DFT results

hexagonal NiLaAsH2 (space group P-6m2)
functional: r²SCAN
ρ(300 K): 38.1 μΩ-cm

tetragonal W4VTi (space group P4/mmm)
functional: r²SCAN
ρ(300 K): 9.5 μΩ-cm

cubic InCa2Li (space group Fm-3m)
functional: GGA-PBEsol
ρ(300 K): 59.0 μΩ-cm

Pd3TlInS2 (space group R-3m)
functional: r²SCAN
ρ(300 K): 42.3 μΩ-cm

tetragonal AlZn2SiP4 (space group I-42m)
functional: GGA-PBEsol
ρ(300 K): 40.5 μΩ-cm

orthorhombic ReW2Hf3Ge3 (space group Amm2)
functional: r²SCAN
ρ(300 K): 156.5 μΩ-cm

cubic InAg6Li (space group Fm-3m)
functional: GGA-PBEsol
ρ(300 K): 4.9 μΩ-cm

cubic ZnNiSc2 (space group Fm-3m)
functional: GGA-PBEsol
ρ(300 K): 28.3 μΩ-cm

NaSrCu2P2 (space group P-6m2)
functional: r²SCAN
ρ(300 K): 15.1 μΩ-cm

YCo2Si2 (space group I4/mmm)
functional: r²SCAN
ρ(300 K): 12.1 μΩ-cm

Heusler Ni2LiGe (space group Fm-3m)
functional: r²SCAN
ρ(300 K): 9.7 μΩ-cm

TaSiAs (space group P4/nmm)
functional: r²SCAN
ρ(300 K): 42.5 μΩ-cm
experiment: TaSiAs (P4/nmm): resistivity 154 μΩ cm (nanostructure, 255 nm, 300 K, four-terminal resistance)